CaY3Ti4O12 (calcium yttrium titanium oxide) (P1) | r2SCAN+U | conduction-band effective mass 5.40 mₑ
SrLaMgTaO6 (Pc), Ca on La's site, in the growth that favours it most | r2SCAN with HSE06 band edges | E_form (EF at midgap) -0.40 eV
BaSr3Ti4O12 (I4mm), O vacancy, site 8c at 0.25 0.25 0.51 | DD-RSH-CAM (remark: further charges may be stable; By its imaginary polar vibration the perfect crystal would distort at 0 K, and these numbers are for the undistorted form) | (2+/1+) thermodynamic transition level below the conduction band edge 0.48 eV
Pt2InGe2 (platinum indium germanide) (C2/m) | r²SCAN | electric field gradient (EFG) Vzz at platinum nuclei -14.0 ×10²¹ V/m² | quadrupole asymmetry parameter for platinum 0.94
BiMnO3 (C2/c) | r2SCAN0 | unit cell dimension a 9.527 angstrom | b 5.620 angstrom | lattice parameter c 9.846 angstrom | angle β between lattice vectors a and c 111.02 ° [experiment: a = 9.541, b = 5.613, c = 9.863 Å (polycrystal, 300 K, neutron powder diffraction, on the paper's own axes)]
Cu2 Mg1 S4 Si1 (I-42m), Mn incorporated on the Mg sublattice, defect formation energy minimized over growth conditions | r2SCAN with HSE06 band edges | E_form (EF at midgap) -0.01 eV
Gd1 K1 O8 Se2 (P-3m1) | r2SCAN + spin-orbit coupling | magnetic anisotropy energy density -0.081 MJ/m³ | magnetic anisotropy energy (MAE) -0.11 meV per magnetic atom
intermetallic Pd5Au2Bi (I4/mmm) | r²SCAN | electric field gradient (EFG) Vzz at gold nuclei 2.42 ×10²¹ V/m² | quadrupole asymmetry parameter for gold 0.00 | Au quadrupolar coupling constant CQ (absolute value) 32.0 MHz | highest nuclear quadrupole resonance frequency of gold 16.0 MHz